Simulation summary

When MgCaAsI (No. 25) (+3% biaxial strain in the (001) plane) is calculated with PBEsol, the volume per atom is 36 Å³ per atom.
When B2 RuZr (at 4 GPa) is calculated with PET-OMat-S (machine-learned potential), the volume per atom is 17 Å³ per atom. When RuZr (Pm-3m) at ambient pressure is measured, the volume is 17.21 Å³/atom (diffraction).
When zincblende HgSe (No. 216) (+1.2% biaxial strain in the (111) plane) is calculated with PBEsol+D3(BJ)-ATM, the volume per atom is 28 Å³ per atom. As measured, unstrained HgSe (F-43m) has a volume of 27.98 Å³/atom (diffraction).
We ran PBEsol on cubic perovskite CdRbF3 and found that its volume per atom is 17 Å³ per atom.
When GaIn3Se4 (No. 97) is calculated with PBEsol, the volume per atom is 25 Å³ per atom.
We ran GFN1-xTB (tight binding) on SiGe (Amm2) (+2.4% biaxial strain in the (100) plane) and found that its volume per atom is 24 Å³ per atom.
We ran AM05 on Ag2Ta (No. 139) (at 9 GPa) and found that its volume per atom is 16 Å³ per atom.
When delafossite AgLuO2 (No. 166) (at 1.5 GPa) is calculated with PBEsol, the volume per atom is 15 Å³ per atom.
We ran rSCAN on fcc Ni and found that its volume per atom is 10 Å³ per atom. Experiment gives Ni (Fm-3m) a volume of 10.94 Å³/atom (293 K, diffraction).
We ran CHGNet 0.3.0 (machine-learned potential) on Th2Zn17-type Co17Th2 (+3% uniaxial strain along [11-20]) and found that its volume per atom is 13 Å³ per atom.
When Zr2Fe3Mn3N2 (No. 115) is calculated with LDA, the volume per atom is 11 Å³ per atom.
When cubic double perovskite WNiSr2O6 is calculated with PBEsol, the volume per atom is 12 Å³ per atom. In the lab, WNiSr2O6 (I4/m) shows a volume of 12.22 Å³/atom (diffraction).
When Nb (No. 229) (at 8 GPa) is calculated with PET-OMAD-S (machine-learned potential), the volume per atom is 17 Å³ per atom. As measured, Nb (Im-3m) at ambient pressure has a volume of 17.98 Å³/atom (diffraction).
When WTiO5 (No. 25) (+1.6% uniaxial strain along [010]) is calculated with r2SCAN, the volume per atom is 13 Å³ per atom.
We ran PBEsol on KSbO3 (No. 62) and found that its volume per atom is 12 Å³ per atom. When KSbO3 (R-3) is measured, the volume is 15.11 Å³/atom (diffraction).
When SnIn7Ag4 (No. 215) is calculated with PW91, the volume per atom is 25 Å³ per atom.
We ran LDA on hcp La (P63/mmc) (-1.2% uniaxial strain along [11-20]) and found that its volume per atom is 35 Å³ per atom. Measurements on unstrained La (Fm-3m) find a volume of 37.03 Å³/atom (diffraction).
We ran GFN1-xTB (tight binding) on B7N2P3As2 (Imm2) and found that its volume per atom is 11 Å³ per atom.
We ran PBEsol on Al2GeSiO7 (No. 8) (-1.5% biaxial strain in the (001) plane) and found that its volume per atom is 10 Å³ per atom.
We ran GFN1-xTB (tight binding) on PtS2 (No. 164) and found that its volume per atom is 16 Å³ per atom. As measured, PtS2 (P-3m1) has a volume of 18.26 Å³/atom (diffraction).
When AlAu (No. 65) is calculated with PET-OMat-S (machine-learned potential), the volume per atom is 17 Å³ per atom.
We ran PBE on wurtzite CdO (P63mc) (+1% biaxial strain in the (11-20) plane) and found that its volume per atom is 17 Å³ per atom. Experiment gives unstrained CdO (Fm-3m) a volume of 12.95 Å³/atom (diffraction).
When AlBNP (No. 187) (-2% biaxial strain in the (0001) plane) is calculated with PBE+D3, the volume per atom is 14 Å³ per atom.
We ran PET-OMat-S (machine-learned potential) on TlInAsBr (Fmmm) (-1% biaxial strain in the (100) plane) and found that its volume per atom is 30 Å³ per atom.